Computed values

* Be2SnSiAs4 (I-4), -0.8% biaxial strain in the (110) plane: GW (G₀W₀@r2SCAN) calculated direct gap E<sub>g</sub>,dir 1.533 eV
* O (Cmcm), at 6 GPa: DD-r2SCANH calculated direct gap E<sub>g</sub>,dir 1.775 eV
* MgO (magnesia) (Fm-3m, cubic), +0.8% uniaxial strain along [110]: DFT-HSE06 calculated direct gap E<sub>g</sub>,dir 6.447 eV [experiment: unstrained MgO (rock-salt, Fm-3m): band gap 7.8 eV (approximate)]
* GeC (germanium carbide) (P-6m2, hexagonal), -3% biaxial strain in the (0001) plane, other dimensions held: TM calculated direct gap E<sub>g</sub>,dir 2.092 eV
* Ba<sub>2</sub>SeH<sub>2</sub> (P-3m1, trigonal), at 4 GPa: DFT (LDA) calculated direct gap E<sub>g</sub>,dir 1.668 eV
* ordered In<sub>0.8</sub>Al<sub>0.2</sub>P (I-4, tetragonal): DD-r2SCANH calculated direct gap E<sub>g</sub>,dir 2.066 eV [experiment: In0.8Al0.2P (P63mc): band gap 1.8 eV (nanostructure, 300 K, broad cathodoluminescence peak assigned to the shell)]
* InN (F-43m), +2.4% uniaxial strain along [111]: PBEsol0 calculated direct gap E<sub>g</sub>,dir 0.924 eV [experiment: unstrained InN (zincblende, F-43m): band gap 0.61 eV (direct)]
* Cd<sub>2</sub>SiO<sub>4</sub> (cadmium orthosilicate) (I-42m, tetragonal): DD-r2SCANH calculated direct gap E<sub>g</sub>,dir 5.726 eV